Simulation summary

rVV10 gives L21 Ni2MnSn an atomic volume of 14.1 Å³ per atom. Measurements on Ni2MnSn (Fm-3m) find a volume of 13.85 Å³/atom (diffraction).
RPBE predicts that palmierite-type barium orthovanadate has an atomic volume of 17.1 Å³ per atom. As measured, it has a volume of 15.79 Å³/atom (diffraction).
r2SCAN gives Ba3InS4Cl in I4/mcm an atomic volume of 28.8 Å³ per atom. As measured, it has a volume of 27.93 Å³/atom (296 K, diffraction).
AM05 gives 2H-tin disulfide (remark: it relaxed far from the starting structure) an atomic volume of 39.0 Å³ per atom.
LDA gives rock-salt CsH in Fm-3m an atomic volume of 28.3 Å³ per atom. In the lab, CsH (Fm-3m) shows a volume of 32.40 Å³/atom (diffraction).
r2SCAN predicts that RuO2 in P42/mnm has an atomic volume of 10.5 Å³ per atom. Experimentally, it has a volume of 10.46 Å³/atom (diffraction).
PBE0 gives Zr3Al in Pm-3m an atomic volume of 20.8 Å³ per atom. Experimentally, it has a volume of 21.18 Å³/atom (diffraction).
revPBE gives perovskite cesium calcium chloride an atomic volume of 34.6 Å³ per atom.
optB88-vdW predicts that arsenic pentoxide in P212121 has an atomic volume of 12.6 Å³ per atom. As measured, it has a volume of 12.07 Å³/atom (diffraction).
vdW-DF-cx predicts that Bi3O4Cl in C2/c has an atomic volume of 17.2 Å³ per atom. When Bi3O4Cl (C2/c) is measured, the volume is 18.66 Å³/atom (293 K, diffraction).
MS2 gives the Zr-Ir compound ZrIr in Pm-3m an atomic volume of 17.6 Å³ per atom. When ZrIr (Pm-3m) is measured, the volume is 18.26 Å³/atom (diffraction).
rev-vdW-DF2 predicts that Cs2In2(Te4O10)(TeO3)2 in P-1 has an atomic volume of 18.0 Å³ per atom. Experimentally, it has a volume of 17.95 Å³/atom (298 K, diffraction).
r2SCAN-L predicts that jalpaite (Ag3CuS2) has an atomic volume of 18.8 Å³ per atom. When it is measured, the volume is 18.41 Å³/atom (diffraction).
r2SCAN gives willemite-type zinc germanate an atomic volume of 13.3 Å³ per atom. Experimentally, Zn2GeO4 (R-3) has a volume of 13.41 Å³/atom (diffraction).
BLYP predicts that fcc platinum has an atomic volume of 16.6 Å³ per atom. When it is measured, the volume is 15.08 Å³/atom (diffraction).
vdW-DF3-opt2 predicts that vacancy-ordered double perovskite cesium tellurium bromide has an atomic volume of 35.3 Å³ per atom. Measurements on it find a volume of 35.71 Å³/atom (diffraction).